Compound & Space group & Case & Functional & Remark & Computed band gap [eV] & expt. \\
\hline
Ga$_2$InAs$_3$ & Imm2, #44 & (100) facet, 4.1 Å film & HSE06@PBE & - & 2.17 & - \\
SnSrP & - & thin film exposing the (001) face, about 9 Å thick (on the ordered crystal's own axes), with Si for the outermost Sn & HSEsol & - & 0.00 & - \\
AlCo$_2$Si$_2$ & P-3m1, #164 & (11-20) facet, 3.9 Å film & GGA-PBEsol & - & 0.00 & - \\
ScLa$_3$Ge$_3$ & P-6m2, #187 & - & vdW-DF2 & - & 0.00 & - \\
Pt$_2$Ni$_4$Si$_3$ & Amm2, #38 & - & WC & - & 0.00 & - \\
AlLiS$_2$ & P3m1, #156 & (11-20) facet, 7.5 Å film & HSE03 & - & 3.51 & - \\
ordered AlP$_{0.5}$As$_{0.5}$ & P3m1, #156 & - & GW (G0W0 from PBE) & - & 2.40 & - \\
GaInO$_3$ & R-3, #148 & (0001) facet, 14.3 Å film & PBE0@PBE & - & 3.77 & bulk GaInO3 (β-Ga2O3 type, C2/m): band gap 3.3 eV (approximate) \\
L21 InCu$_2$Sc & - & (110) facet, 4.5 Å film & GGA-PBEsol & - & 0.00 & - \\
Sn$_2$Hf$_2$Te$_3$SSe$_4$ & P1, #1 & - & GGA-PBE & - & 0.57 & - \\
rock-salt PbTe & - & (001) facet, 6.4 Å film & HSEsol & - & 1.63 & bulk PbTe (rock salt, Fm-3m): band gap 0.32 eV (300 K) \\
γ-AlH$_3$ & - & (010) facet, 11.1 Å film & HSE06@PBE & - & 3.93 & bulk AlH3 (R-3c): optical gap 3.72 eV (powder, UV-vis diffuse reflectance absorption edge) \\
TiSi$_2$ & - & thin film exposing the (001) face, about 8 Å thick, with Zr for the outermost Ti & LDA & - & 0.00 & - \\
In2PAs & P3m1 & (11-20) surface, 8.4 Å film & LDA & - & 1.26 & - \\
Cs2LiAgCl4 & P4mm & - & GGA-PBEsol & - & 2.53 & - \\
KNa5Sb2O8 & P2 & - & HSE06@PBE & - & 3.97 & - \\
antifluorite PbMg$_2$ & - & (111) facet, 4.0 Å film & GGA-PBEsol & doubtful: so small a gap may close between the k-points & 0.08 & - \\
CdI2-type FeI$_2$ & - & freestanding sheet, 3 layers & GGA-PBE & not the ground state & 0.00 & - \\
CoRh & Amm2, #38 & (010) facet, 3.7 Å film & r²SCAN & - & 0.00 & - \\
3R-MoS$_2$ & R3m, #160 & freestanding sheet, 2 layers & GLLB-SC & - & 1.70 & - \\
A-type Lu$_2$O$_3$ & P-3m1, #164 & (0001) facet, 17.2 Å film & WC & - & 3.68 & bulk Lu2O3 (cubic, Ia-3): band gap 5.8 eV \\
InAlS3 & R3c & - & HSE06+D3(BJ) & - & 2.40 & - \\
cubic Mn3Ga & Fm-3m & - & GGA-PBE & not the ground state & 0.00 & Mn3Ga (tetragonal DO22, I4/mmm): band gap 0 eV (a metal, no gap) \\
Al$_4$InP$_3$As$_2$ & Cm, #8 & (010) facet, 8.0 Å film & HSE & - & 2.05 & - \\
Ga$_2$O$_3$ & - & thin film exposing the (0001) face, about 9 Å thick & HSE06@PBE & - & 4.63 & - \\
Cd2Sn3O8 & C2/m & (100) surface, 10.6 Å film & PBE0@PBE & - & 4.03 & - \\
Pt$_5$PdGe$_3$ & Amm2, #38 & - & GGA-PBEsol & - & 0.00 & - \\
Ge$_2$Bi$_2$S$_5$ & Cm, #8 & - & HSE03 & - & 0.83 & - \\
L10 CuNi & P4/mmm & (110) surface, 15.7 Å film & rev-vdW-DF2 & - & 0.00 & - \\
layered perovskite Sr2RuO4 & I4/mmm & - & HSE & - & 0.00 & - \\
VHfO$_4$ & P2$_1$, #4 & (100) facet, 9.6 Å film & GGA-PBEsol & - & 0.00 & - \\
AlTaO4 & C2/c & - & HSE06@PBE & - & 5.25 & - \\